DFT results

Calculations on the (001) surface plane of FeCoSi4 (No. 12) (12.9 Å film) with PBEsol (remark: doubtful) yield a work function of 4.78 eV.

Calculations on Sc2In4O9 (No. 8) with SevenNet-0 (machine-learned potential) yield a volume of 12.4 Å³/atom.

With PBE, we obtain for a (0001) film of Co (about 12 Å thick, with Ru for the outermost Co) a density of states within about 0.2 eV of the Fermi level of 1.127 states/eV per atom, a spin polarisation near the Fermi level of -20.76 % and a largest spin moment on one atom of 1.625 μB.

Calculations on FePtNi2 (No. 65) with EAM (force field) yield a shear modulus (Hill average) of 56.95 GPa and a Young's modulus (Hill average) of 155.7 GPa.

Calculations on the (11-20) surface plane of Sn2SSe (No. 166) (8.4 Å film) with r2SCAN yield an ionization potential of 4.74 eV.

Calculations on the (010) surface plane of pyrite-type PdSe2 (9.5 Å film) with r2SCAN yield a work function of 4.99 eV. As measured, PdSe2 (puckered pentagonal layered, Pbca) has a work function of 4.88 eV (film, 20 layers, Kelvin probe force microscopy).

With HSE06+D3(BJ), we obtain for CdZn2SSe2 (No. 8) a theoretical band gap of 2.03 eV.

With SevenNet-l3i5 (machine-learned potential), we obtain for VPd3Ni2Si2Ge (No. 6) a volume of 13.6 Å³/atom.